DFT results

crystal & symmetry & system & experiment & theory & remark & result \\
\hline
ScPd6In2 & P-62m & - & - & HSE & - & density of states N(E) averaged over approximately EF ± 0.2 eV 0.318 states/eV per atom \\
Zn3PrBi2 & P-3m1 & - & - & r²SCAN & - & density of states N(E) averaged over approximately EF ± 0.2 eV 0.813 states/eV per atom; spin polarisation in the vicinity of the Fermi level 64.60 %; maximum local spin moment 2.122 μB \\
WCoNiCu & Pmmm & - & - & HSE & - & density of states N(E) averaged over approximately EF ± 0.2 eV 0.873 states/eV per atom; mean magnitude of the group velocity on the Fermi surface 3.427 10⁵ m/s \\
TiPtIn & P-62m & - & - & AM05 & - & density of states N(E) averaged over approximately EF ± 0.2 eV 0.738 states/eV per atom; maximum local spin moment 0.000 μB \\
D022 niobium trialuminide & I4/mmm & - & - & r²SCAN & - & density of states N(E) averaged over approximately EF ± 0.2 eV 0.147 states/eV per atom \\
Ca2SnBiO6 & R3 & - & - & DFT-LDA & - & density of states N(E) averaged over approximately EF ± 0.2 eV 0.270 states/eV per atom \\
BaOsN3 & Pmc21 & - & - & GGA-PBEsol & - & density of states N(E) averaged over approximately EF ± 0.2 eV 0.240 states/eV per atom \\
FeAl & R-3m & - & FeAl (Pm-3m): ordered moment = 0 μB (for Fe) & PBEsol+SOC & not the ground state & density of states N(E) averaged over approximately EF ± 0.2 eV 0.659 states/eV per atom; maximum local spin moment 1.998 μB; maximum on-site orbital magnetic moment (absolute value) 0.084 μB; E − E(Pnma) 122.8 meV per atom \\
PdIn6 & P4/mmm & - & - & TPSS & - & density of states N(E) averaged over approximately EF ± 0.2 eV 0.492 states/eV per atom \\
RuAl2B2 & P4/mbm & - & - & PBEsol+SOC & - & density of states N(E) averaged over approximately EF ± 0.2 eV 0.237 states/eV per atom \\
Zr6SiAs2 & P-62m & fixed Zr6SiSb2 cell & - & GGA-PBEsol & - & density of states N(E) averaged over approximately EF ± 0.2 eV 0.441 states/eV per atom; Voigt–Reuss–Hill shear modulus 58.34 GPa; Hill-averaged Young's modulus 144.6 GPa; elastic modulus C11 169.2 GPa; elastic modulus C12 62.16 GPa; elastic modulus C13 51.65 GPa \\
NiAuPd3Ga & P-6m2 & - & - & GGA-PBEsol & - & density of states N(E) averaged over approximately EF ± 0.2 eV 0.574 states/eV per atom \\
UCoP2 & P4/nmm & - & - & r²SCAN & - & density of states N(E) averaged over approximately EF ± 0.2 eV 0.729 states/eV per atom; spin polarisation in the vicinity of the Fermi level 62.10 %; maximum local spin moment 1.742 μB \\
LaZr2Pb & Cmcm & fixed LaZr2Sn cell & - & GGA-PBEsol & - & density of states N(E) averaged over approximately EF ± 0.2 eV 1.171 states/eV per atom; Voigt–Reuss–Hill shear modulus 20.87 GPa; Hill-averaged Young's modulus 56.93 GPa; VRH Poisson's ratio 0.364; longitudinal wave speed cL in a polycrystal 3.443 km s⁻¹; polycrystalline transverse sound velocity 1.591 km s⁻¹ \\
YAg5Al2 & I4/mmm & - & - & SG4 & - & density of states N(E) averaged over approximately EF ± 0.2 eV 0.325 states/eV per atom \\
CaAuO2 & Cmmm & - & - & MS2 & - & density of states N(E) averaged over approximately EF ± 0.2 eV 0.050 states/eV per atom \\